Calculated properties

## 33R-silicon carbide
DD-r2SCANH results
calculated electronic band gap: 3.18 eV
measured: band gap = 3.0 eV (33R, 4.2 K)

## AlAs2Ga5Sb4 (space group P3m1)
HSE06 results
min. optical phonon freq. at Γ (imag. as negative): 32.98 cm-1

## K4HClBr2 (space group P2/m), +2.25% biaxial strain in the (001) plane, other dimensions held
PBEsol results
calculated electronic band gap: 3.60 eV

## rocksalt yttrium monophosphide
vdW-DF3-opt1 results
average volume per atom: 22.2 Å3/atom
measured: volume = 22.69 Å³/atom (diffraction)